Simulation summary

| Crystal | Space group | observed | Method | Volume [Å³/atom] |
|---|---|---|---|---|
| NaCl-type ZrS | - | ZrS (P4/nmm): volume = 19.88 Å³/atom (diffraction) | r2SCAN+rVV10 | 17.7 |
| triclinic Ca2Sc2O5 | P-1 | - | DFT-r2SCAN | 13.4 |
| monoclinic Mg3NTe2 | Cm | - | r2SCAN+rVV10 | 24.7 |
| orthorhombic CoBr2 | Pnma | - | r2SCAN+rVV10 | 23.6 |
| β1-Cu3Al | Fm-3m | - | DFT-r2SCAN | 12.1 |
| monoclinic Y3Rh2Sb3 | C2/m | - | DFT-r2SCAN | 23.7 |
| BaAlO4 | P1 | - | DFT-r2SCAN | 15.8 |
| Mn3RuH | P4/mmm | - | DFT-r2SCAN | 11.5 |
| Sc2Mn3Co | Cmcm | - | DFT-r2SCAN | 15.7 |
| rhombohedral Fe2AlVO6 | R3 | - | DFT-HSE06 | 9.7 |
| orthorhombic TiGa2Sn2 | Immm | - | DFT-r2SCAN | 21.8 |
| YFeOs | Imma | - | DFT-r2SCAN | 17.4 |
| orthorhombic Y2MoN3 | Pnma | - | DFT-r2SCAN | 12.8 |
| Cu2CoSbO5 | C2/m | - | r2SCAN+U+rVV10 | 11.7 |
| orthorhombic InTa3N6 | Pna21 | - | DFT-r2SCAN | 12.4 |
| monoclinic LiAlH4 | P2/c | LiAlH4 (P21/c): volume = 11.47 Å³/atom (diffraction) | DFT-r2SCAN | 8.4 |